Computed values

| Compound | Symmetry | System | Method | Remark | Result | experimental value |
|---|---|---|---|---|---|---|
| Y$_2$TiAlC | P4/mmm, tetragonal | - | PET-OMAD-S (machine-learned potential) | - | shear modulus (Hill average) 69.46 GPa; Young's modulus (Hill average) 167.8 GPa; highest zone-centre vibration of the computed cell 453.0 cm⁻¹; Poisson's ratio (Hill average) 0.208; longitudinal speed of sound in a polycrystal 6.493 km/s; transverse speed of sound in a polycrystal 3.945 km/s | - |
| AuPbSb | F$\bar{4}$3m, cubic | - | HSE06 | - | density of states within about 0.2 eV of the Fermi level 0.192 states/eV per atom; mean Fermi velocity 7.707 10⁵ m/s | - |
| ScZn$_2$SbS$_6$ | R3, rhombohedral | - | SCAN+rVV10 | doubtful: it includes the strain energy of another functional's geometry | energy of formation -0.84 eV per atom | - |
| LaLuCu$_2$O$_2$Se$_2$ | P4mm, tetragonal | +2% (100) biaxial strain, out-of-plane dimension fixed | r²SCAN | without LO-TO splitting | top optical phonon 480 cm⁻¹ | - |
| Zr$_4$Si$_2$CN | P$\bar{3}$m1, trigonal | - | LDA | - | density of states within about 0.2 eV of the Fermi level 0.359 states/eV per atom | - |
| MnNi$_2$Al | Fm$\bar{3}$m, cubic | - | HSE06 | doubtful | volume 12.5 Å³ per atom | - |
| Co4Ni | Immm | - | PET-OMat-S (machine-learned potential) | - | shear modulus (Hill average) 95.96 GPa; Young's modulus (Hill average) 242.2 GPa; Poisson's ratio (Hill average) 0.262; longitudinal speed of sound in a polycrystal 5.743 km/s; transverse speed of sound in a polycrystal 3.260 km/s; elastic Debye temperature 487.8 K | - |
| Li$_2$RaGeSe$_4$ | I$\bar{4}$2m, tetragonal | +0.8% (001) biaxial strain | HSE06 | - | calculated band gap 2.41 eV | - |
| SnCdS2 | P-3m1 | - | rSCAN | doubtful: it includes the strain energy of another functional's geometry | energy of formation -0.48 eV per atom | - |
| Ga$_9$NAs$_8$ | P31m, trigonal | +2.4% (10$\bar{1}$0) biaxial strain | r²SCAN | doubtful: differences from other cells or methods may come from unequal k-meshes, smearings or other settings; without LO-TO splitting | top optical phonon 454 cm⁻¹ | - |
| YCuIn$_5$ | P4/mmm, tetragonal | - | mBEEF | - | volume 23.1 Å³ per atom | - |
| Ca$_3$PbS$_4$ | P4/mmm, tetragonal | - | LDA | - | lowest optical phonon at the zone centre (negative if imaginary) 54.21 cm⁻¹ | - |
| RbAuSe | Cmcm, orthorhombic | - | LDA | - | hole mass (harmonic mean over directions) 0.675 m_e | - |
| ordered Sc$_{0.25}$Al$_{0.75}$N | Pm, monoclinic | - | AM05 | - | calculated band gap 3.60 eV | - |
| Cu2Sb-type MnAlGe | P4/nmm, tetragonal | - | r²SCAN | - | lattice constant a 3.858 Å; lattice constant c 5.977 Å; density 5.771 g/cm³; mean distance to the nearest neighbour 2.521 Å; mean distance from Ge to its 9 nearest neighbours 2.629 Å | a = 3.914 Å, density = 5.65 g/cm³ (tetragonal) |
| half-Heusler ScPtSn | - | - | r²SCAN | - | energy of formation -1.12 eV per atom | - |
| HfIr | P4/mmm, tetragonal | - | HSE06 | - | density of states within about 0.2 eV of the Fermi level 0.550 states/eV per atom; mean Fermi velocity 6.008 10⁵ m/s | - |
| YZn$_2$ | P$\bar{6}$2m, hexagonal | - | HSE06 | without LO-TO splitting | top optical phonon 182 cm⁻¹ | - |
| NiSn | P6$_3$/mmc, hexagonal | keeping the PtSn lattice | HSE06 | - | density of states within about 0.2 eV of the Fermi level 0.435 states/eV per atom; spin polarisation near the Fermi level -3.91 %; largest spin moment on one atom 0.193 μB | - |
| CaCu$_2$Se$_2$ | P$\bar{3}$m1, trigonal | - | HISS+SOC | - | calculated smallest direct gap 2.271 eV; hole mass (harmonic mean over directions) 0.355 m_e | - |
| AlAsO$_4$ | Cmcm, orthorhombic | - | SCAN0 | - | calculated band gap 6.19 eV | - |
| Ti$_2$Sn | I4/mmm, tetragonal | - | LDA | - | energy of formation -0.40 eV per atom | - |
| BaZnO$_2$ | Cmcm, orthorhombic | pressurized to 15 GPa | r²SCAN | - | calculated band gap 3.19 eV | - |
| BaInAlGe2 | P3m1 | - | HSE06 | - | elastic constant C33 91.37 GPa; elastic constant C44 22.28 GPa; Poisson's ratio (Hill average) 0.249; longitudinal speed of sound in a polycrystal 4.167 km/s; transverse speed of sound in a polycrystal 2.409 km/s; elastic Debye temperature 266.1 K | - |
| B4 Ba2 Co1 Ir2 Rh1 | C222 | - | rev-vdW-DF2 | - | density of states within about 0.2 eV of the Fermi level 0.272 states/eV per atom | - |
| LiAg$_2$SbS$_4$ | I$\bar{4}$, tetragonal | uniaxial strain ∥ [110]: -0.5% | PBEsol | - | calculated band gap 0.61 eV | - |
| Ti$_2$RuCu | Fm$\bar{3}$m, cubic | - | vdW-DF2 | - | volume 15.5 Å³ per atom | - |
| ZnHfBi | P4/nmm, tetragonal | - | HSE06 | - | lowest optical phonon at the zone centre (negative if imaginary) 67.58 cm⁻¹ | - |
| ordered Cs$_{1.5}$Li$_{1.5}$P | R$\bar{3}$m, rhombohedral | - | WC | without LO-TO splitting | top optical phonon 525 cm⁻¹ | - |
| ilmenite-type ZnSiO$_3$ | - | uniaxial strain ∥ [1$\bar{1}$00]: -2.25% | HSE06 | - | lowest optical phonon at the zone centre (negative if imaginary) 146.1 cm⁻¹ | - |
| YCdSi | P$\bar{6}$2m, hexagonal | - | HSE06 | - | calculated band gap 0.00 eV | - |
| Cu3N | Pm-3m | +2.4% biaxial strain in the (110) plane | PBEsol+U | - | volume 14.1 Å³ per atom | unstrained Cu3N (Pm-3m): volume = 13.87 Å³/atom (diffraction) |